Computed values

FeInTe2 (space group Fdd2, No. 43)
functional: r²SCAN+rVV10
bulk modulus: 21 GPa

N5P3 (space group P21/c, No. 14)
functional: DFT (r2SCAN)
bulk modulus: 105 GPa
measured: N5P3 (Imm2): bulk modulus 130.3 GPa (powder, high-pressure XRD)

Ge3N4 (space group Cmmm, No. 65)
functional: DFT (r2SCAN)
bulk modulus: 229 GPa
measured: Ge3N4 (Fd-3m): bulk modulus 322 GPa (laser ultrasonics)

Cd3Fe9O16 (space group Pm, No. 6)
functional: r²SCAN+U
bulk modulus: 171 GPa

PbMg2O4 (space group Imma)
functional: DFT (r2SCAN)
bulk modulus: 131 GPa

MnScSi (space group P-62m, No. 189)
functional: DFT (r2SCAN)
bulk modulus: 97 GPa

RhV4 (space group C2/m, No. 12)
functional: DFT (r2SCAN)
bulk modulus: 221 GPa

Ta4V12Cr3MnB16 (space group I4/m)
functional: DFT (r2SCAN)
bulk modulus: 255 GPa

BiTe2Tl (space group R-3m, No. 166)
functional: DFT (r2SCAN)
bulk modulus: 24 GPa

N2TiW (space group Imm2, No. 44)
functional: DFT (r2SCAN)
bulk modulus: 354 GPa

Mn7O16Si (space group Immm, No. 71)
functional: r²SCAN+U
bulk modulus: 256 GPa

DyFeO3 (space group R3c, No. 161)
functional: DFT (r2SCAN)
bulk modulus: 150 GPa

MoO4Ta (space group P-421m, No. 113)
functional: r²SCAN+U
bulk modulus: 228 GPa

FeIrTi2 (space group P4/mmm, No. 123)
functional: DFT (r2SCAN)
bulk modulus: 192 GPa

AlOsY (space group Imma, No. 74)
functional: DFT (r2SCAN)
bulk modulus: 146 GPa

Cu7O4(AsO4)F4 (space group Fdd2)
functional: DFT (r2SCAN)
bulk modulus: 129 GPa

C4Nb5Ti (space group C2/m, No. 12)
functional: DFT (r2SCAN)
bulk modulus: 235 GPa

Sc3WO6 (space group R3)
functional: r²SCAN+U
bulk modulus: 183 GPa

Fe4H2K2Mn7O22 (space group P1, No. 1)
functional: r²SCAN+U
bulk modulus: 149 GPa

BiInO4 (space group P21/c, No. 14)
functional: DFT (r2SCAN)
bulk modulus: 152 GPa

Ca2FeLaNb2NiO12Sr (space group Cc, No. 9)
functional: DFT (r2SCAN)
bulk modulus: 155 GPa

zinc-blende AlN
functional: DFT (r2SCAN)
bulk modulus: 210 GPa
measured: AlN (P63mc): bulk modulus 211 GPa

B15CFe8 (space group P1, No. 1)
functional: DFT (r2SCAN)
bulk modulus: 316 GPa

V5CoGa4 (space group P4/m)
functional: DFT (r2SCAN)
bulk modulus: 134 GPa

Cu4FeS4 (space group I-42m, No. 121)
functional: DFT (r2SCAN)
bulk modulus: 85 GPa

CrMoO3 (space group P-3, No. 147)
functional: r²SCAN+U
bulk modulus: 210 GPa

Nb12CrGa5C6 (space group P-62m)
functional: DFT (r2SCAN)
bulk modulus: 178 GPa

B2Fe3Ir5 (space group P4/mbm, No. 127)
functional: DFT (r2SCAN)
bulk modulus: 270 GPa

CuO3Sn (space group Cc, No. 9)
functional: r²SCAN+U
bulk modulus: 182 GPa

BeAlAsTe (space group Pmn21)
functional: r²SCAN+rVV10
bulk modulus: 68 GPa

AlBeO4V (space group Pnma, No. 62)
functional: r²SCAN+U
bulk modulus: 224 GPa

BiFeMnO12Sr3Ta2 (space group Cc, No. 9)
functional: DFT (r2SCAN)
bulk modulus: 125 GPa